Crystal & Symmetry & Case & Functional & Remark & Result & experiment \\
\hline
MoO9W2 & P-3m1, #164 & ε_biax = +2% in the (0001) plane & PBE & - & length of lattice vector a 5.524 angstrom; lattice parameter c 6.481 angstrom; density ρ 5.891 g/cm^3; avg. NN distance rNN 1.924 angstrom; shortest W–X distance (X in the first shell) 1.928 angstrom; largest W–ligand distance in the first coordination shell 1.928 angstrom & - \\
NW & P63mc, #186 & - & SCAN & - & V/N 11.5 Å^3/atom & NW (P-6m2): volume = 10.23 Å³/atom (diffraction) \\
Cu2O2Sr & I41/amd, #141 & ε_biax = +2% in the (110) plane & r2SCAN & - & E_strained − E_unstrained 4.845 meV per atom; mean in-plane stress σ∥ (positive = tensile) 2.735 GPa & - \\
BBa2Cl17Zr6 & I4/m, #87 & ε_biax = -1.2% in the (110) plane & PBEsol & doubtful & direction-averaged hole mass mh (harmonic mean) 1.798 m_0 & - \\